Simulation summary

We ran GLLB-SC on vacancy-ordered double perovskite Cs2I6Pt and found that its calculated energy gap at the GLLB-SC level is 0.86 eV. Experiment gives it a band gap of 1.3 eV (powder, experimental gap). When BaTaO2N [Pmc21] is calculated with GLLB-SC, the calculated energy gap at the GLLB-SC level is 2.76 eV. As measured, BaTaO2N (Pm-3m) has a band gap of 1.88 eV (powder, UV-vis diffuse reflectance).